compound	space group	case	method	remark	Debye temperature derived from elastic moduli [K]	lab value
In4P3Sb	Amm2, orthorhombic	-	SevenNet-l3i5 (machine-learned potential)	-	246.1	-
InNaO	P4/mmm	-	PBE	-	332.9	-
BiGa2O6Sc	R3, rhombohedral	-	BLYP	-	379.8	-
Al3AsN2	P3m1, trigonal	-	PBE	-	497.8	-
Se5V2	Pbam, orthorhombic	-	PET-OMat-S (machine-learned potential)	-	262.7	-
AlP	R-3m, rhombohedral	-	PBEsol	-	510.6	AlP (F-43m): Debye temperature 687 K (300 K)
Al4AsGa4N7	Cm, monoclinic	-	PET-OMat-S (machine-learned potential)	-	613.2	-
B2 HfPt	Pm-3m, cubic	-	PBEsol	doubtful	178.4	-
O6PbSrTi2	Pmm2, orthorhombic	-	PBE	-	352.9	-
AsBr2KSr2	P-6m2, hexagonal	-	PBE+D3(BJ)	-	201.5	-
gamma-CuTi-type AgZr	-	-	PBEsol	-	310.0	-
B1 CdS	-	-	PBE+D3(BJ)	-	308.8	CdS (hexagonal, P63mc): Debye temperature 215 K
hexagonal-diamond Ge	P63/mmc, hexagonal	started as lonsdaleite	GFN1-xTB (tight binding)	-	287.2	Ge (diamond, Fd-3m): Debye temperature 370 K
Si-III	-	-	r2SCAN	doubtful	682.2	Debye temperature 517 K (polycrystal, calorimetric, low-temperature heat capacity)
SiSn	Pmma	-	LDA	doubtful	302.6	-
rock-salt CZr	Fm-3m, cubic	-	PBE	-	697.0	Debye temperature 690 K (NaCl type, from elastic constants)
TaW	Cmmm, orthorhombic	-	EAM (force field)	-	313.2	-
Si5Sn	P3m1, trigonal	-	r2SCAN	-	492.7	-
ZrHfN2	P4/mmm	-	PBEsol	-	581.1	-
fcc Co	-	-	PBE	-	499.4	Debye temperature 410 K (cubic)
As3Ga5InSb3	Cm, monoclinic	-	SevenNet-0 (machine-learned potential)	-	204.9	-
HfWC	P3m1	-	PBEsol	-	384.9	-
B3P2Sb	Imm2, orthorhombic	-	MACE-MPA-0 (machine-learned potential)	-	527.2	-
O4TiW	Cmmm, orthorhombic	-	PBE	-	575.2	-
GeSi2	I-4m2	-	r2SCAN	-	526.7	-
LiNiO2	P4/mmm, tetragonal	-	vdW-DF	-	684.8	-
AlAs2Ga2P	Imm2, orthorhombic	-	GFN1-xTB (tight binding)	-	322.5	-
In2GaAlAs4	Pmm2	-	PET-MAD-S 1.6+D3(BJ) (machine-learned potential)	-	280.8	-
C2NbTa	P4/mmm, tetragonal	on the lattice of ZrTaC2	r2SCAN	-	610.5	-
AlN	P63/mmc, hexagonal	started as NiAs type	MEAM (force field)	-	985.8	AlN (wurtzite, P63mc): Debye temperature 1150 K
RuBi2	Pnnm	on the lattice of RuSb2	PBEsol	-	276.3	-
S8SnTi3	P-4, tetragonal	-	GFN1-xTB (tight binding)	doubtful: it relaxed to a cell whose proportions differ from the given one's by over 8%	165.3	-